crystal; space group; system; functional; remark; result; experiment
Ge4SSe3; Pm; +1% uniaxial strain along [001], other dimensions held; HSE06@PBE; -; calculated electronic band gap 1.16 eV; GeS0.25Se0.75 (alloy, Pnma): band gap 1.27 eV (nanostructure, diffuse reflectance)
NaBH8O7; P-1; +1% biaxial strain in the (001) plane; vdW-DF-C09; -; calculated electronic band gap 3.87 eV; -
fluorite-type CoSi2; Fm-3m; -; GGA-PBE; -; "density of electronic states g(E) within roughly 0.2 eV on either side of the Fermi level 0.333 states/eV per atom; ⟨vF⟩ 7.626 10⁵ m/s"; -
Sr2RuSnO6; P4/mbm; -; GGA-PBE; doubtful: it includes the strain energy of another functional's geometry; energy relative to the ordered I4/m structure -26.65 meV per atom; -
Ba2LaNbO6; Amm2; at 7.5 GPa; GGA-PBEsol; -; cell volume per atom 15.9 Å^3/atom; Ba2LaNbO6 (C2/m) at ambient pressure: volume 16.10 Å³/atom (diffraction)
MgTiS3; Cm; -; r²SCAN; -; calculated electronic band gap 0.27 eV; -
Ti3Si3N8; Pm; -; MACE-MPA-0+D3(BJ) (machine-learned potential); -; heat of formation -1.22 eV atom⁻¹; -
Li2AuAgSn2; P-6m2; -1% biaxial strain in the (0001) plane; GGA-PBE; -; density of electronic states g(E) within roughly 0.2 eV on either side of the Fermi level 0.254 states/eV per atom; -
SnSi3O8; Pmm2; -; GGA-PBE; -; cell volume per atom 9.2 Å^3/atom; -
Zr2OsCu; P4/mmm; -0.8% uniaxial strain along [110]; GGA-PBE; -; "unit-cell edge length a 3.251 Å; cell parameter along the c axis 6.662 Å; ρ 10.29 g/cm³; mean NN distance 2.826 Å; shortest Cu–neighbor distance in the first coordination shell 2.836 Å; d_max from Cu to its first coordination shell 2.855 Å"; -
defect chalcopyrite zinc aluminum selenide; -; -3% uniaxial strain along [001]; r²SCAN; -; cell volume per atom 24.0 Å^3/atom; unstrained ZnAl2Se4 (I-4): volume 23.58 Å³/atom (diffraction)
Pb3HfTi2O9; Pmm2; -; GGA-PBEsol; -; heat of formation -2.44 eV atom⁻¹; -
CoAu2Cu3; P2/m; +1% biaxial strain in the (001) plane, other dimensions held; GGA-PBE; -; "mean NN distance 2.628 Å; shortest Cu–neighbor distance in the first coordination shell 2.591 Å; d_max from Cu to its first coordination shell 2.768 Å"; -
MnI2 (manganese(II) iodide); -; 2D slab; HSE; -; net spin moment 1.67 Bohr magnetons per atom; -
VFeSb; F-43m; on the lattice of NbFeSb; LDA; without LO-TO splitting; highest optical phonon frequency at Γ 246 cm^-1; -
dhcp Fe; P63/mmc; -; PET-OMat-S (machine-learned potential); -; cell volume per atom 10.4 Å^3/atom; Fe (Im-3m): volume 11.78 Å³/atom (298 K, diffraction)
LiNbO3 (lithium niobate); Pm-3m; -; TASK; -; calculated electronic band gap 2.56 eV; LiNbO3 (trigonal, R3c): band gap 4.2 eV (single crystal)
MoO3-II; P21/m; +1% uniaxial strain along [010]; rev-vdW-DF2; -; "unit-cell edge length a 3.893 Å; unit-cell edge length b 3.740 Å; cell parameter along the c axis 7.213 Å; ρ 4.682 g/cm³; mean NN distance 1.773 Å; shortest Mo–neighbor distance in the first coordination shell 1.684 Å"; "MoO3 (P21/m): a = 3.954, b = 3.687, c = 7.095 Å (on the paper's own axes); unstrained MoO3 (Pnma): density 4.696 g/cm³ (299 K)"
InGaO3; Cm; -; GGA-PBEsol; -; orientationally averaged effective hole mass (harmonic average) 1.880 mₑ; -
InGaTe2; -; 2D slab; PBE+D3; -; heat of formation -0.28 eV atom⁻¹; -
NbWSe3Te; P3m1; -1.5% biaxial strain in the (0001) plane; LDA; -; calculated electronic band gap 0.00 eV; -
CsCl-type ruthenium aluminide; -; at 6 GPa; revPBE; -; "density of electronic states g(E) within roughly 0.2 eV on either side of the Fermi level 0.771 states/eV per atom; ⟨vF⟩ 5.687 10⁵ m/s"; -
Ca2SbVO6; I4/m; -; GGA-PBE; -; "unit-cell edge length a 5.510 Å; cell parameter along the c axis 7.957 Å; ρ 4.796 g/cm³; mean NN distance 2.084 Å"; -
Ba3P; P63/mcm; -; r²SCAN; -; cell volume per atom 59.0 Å^3/atom; -